HfZrTi₂Ni₄Ge₄ (Pm, monoclinic), applied [010]–[001] shear of +3.38% by DFT-HSE06 => computed E_g (direct) 0.696 eV, E_strain 5.197 meV atom⁻¹, shear component of the stress tensor 3.148 GPa
CuIn3Sb2Te2 (P-4m2) by HISS => average volume per atom 32.3 Å³ per atom
alpha-Zn₂V₂O₇, uniaxial strain ∥ [001]: -1.5%, transverse dimensions constant by DFT-PBEsol => total (electronic + ionic) dielectric constant 9.8 [observed: unstrained Zn2V2O7 (C2/c): static permittivity = 9.67 (polycrystal, microwave dielectric measurement)]
Ag₄Al₃ (Immm, orthorhombic), +1% equibiaxial strain in (001) by r2SCAN+SOC => average DOS within approximately ±0.2 eV of the Fermi level 0.253 states/eV per atom
Nb₂PtPd (I4/mmm, tetragonal), constrained to the Nb₂PtNi lattice by N12 => average DOS within approximately ±0.2 eV of the Fermi level 0.679 states/eV per atom, ⟨v_F⟩ 5.621 10⁵ m/s
AgAuAl₂O₄ (P6̄m2, hexagonal) by DFT-HSE06 => computed E_g (direct) 2.789 eV
CdZnSn₂As₄ (I4̄, tetragonal), P = 3 GPa by DFT-r2SCAN => unit-cell parameter a 5.901 Å, c-axis lattice parameter 11.76 Å, D_calc 5.800 g/cm^3, mean nearest-neighbor separation 2.495 Å, shortest bond length from Sn to its first coordination sphere 2.584 Å, distance from tin to the furthest atom in its first coordination sphere 2.598 Å
Ti₃ZnCo₂ (P4/mmm, tetragonal) by DFT-PBEsol => E_f -0.34 eV per atom
RbBiCl₃F (Cm, monoclinic) by AM05 => harmonic mean of the directional hole effective masses 1.995 mₑ
Si₂SeS₂ (Cc, monoclinic) by DFT-PBEsol => D_calc 2.397 g/cm^3, mean nearest-neighbor separation 2.188 Å, b-axis length 14.39 Å, avg. 1NN shell distance (Si site) 2.268 Å
HfAsN (P4/nmm) by DFT-HSE06 => E_f -1.16 eV per atom
SrPdF₆ (Fm3̄m, cubic), +1% equibiaxial strain in (001) by DFT-PBEsol => average volume per atom 20.0 Å³ per atom
Pb₃CdSe₄ (C2/m, monoclinic), -1.5% equibiaxial strain in (010) by DFT-r2SCAN (remark: without LO-TO splitting) => top zone-centre optical mode 157 1/cm
Co₄ZrTaSi₄ (Cmmm, orthorhombic), +1.6% biaxial (001) strain at constant perpendicular cell length by PET-MAD-S 1.6 (machine-learned potential) => E_strain 9.704 meV atom⁻¹, mean in-plane normal stress in the tension-positive convention 7.240 GPa
BiScO₃ (R3c, rhombohedral) by TM => average volume per atom 13.7 Å³ per atom [observed: BiScO3 (C2): volume = 13.73 Å³/atom (diffraction)]
CsNaMoCl₆ (P312, trigonal), +2.4% equibiaxial strain in (0001) by MACE-MPA-0 (machine-learned potential) (remark: without LO-TO splitting) => top zone-centre optical mode 303 1/cm
chalcopyrite-type CuPN₂, uniaxially strained by +2.25% along [110] by DFT-r2SCAN => ⟨ε_⊥⟩ -0.588 %
LaC₈ (P6/mmm, hexagonal) by DFT-r2SCAN => unit-cell parameter a 4.985 Å, c-axis lattice parameter 4.723 Å, D_calc 3.840 g/cm^3, mean nearest-neighbor separation 1.580 Å
CdSiN₂ (I4̄2d, tetragonal), P = 8 GPa by M06-HF => computed bandgap 9.77 eV
MgNiP (P6̄m2, hexagonal) by DFT-PBEsol => average volume per atom 14.6 Å³ per atom
beta-KrF2 (P42/mnm), at 2 GPa by DFT (LDA) => computed E_g (direct) 2.590 eV
Rh5Cu (P4/mmm), at 8 GPa by DFT-r2SCAN => average volume per atom 13.0 Å³ per atom
RhAl₃S₆ (R3̄, rhombohedral) by DFT (LDA) => average volume per atom 17.0 Å³ per atom
HfZrN (Pmn2₁, orthorhombic) by DFT-PBEsol (remark: without LO-TO splitting) => top zone-centre optical mode 563 1/cm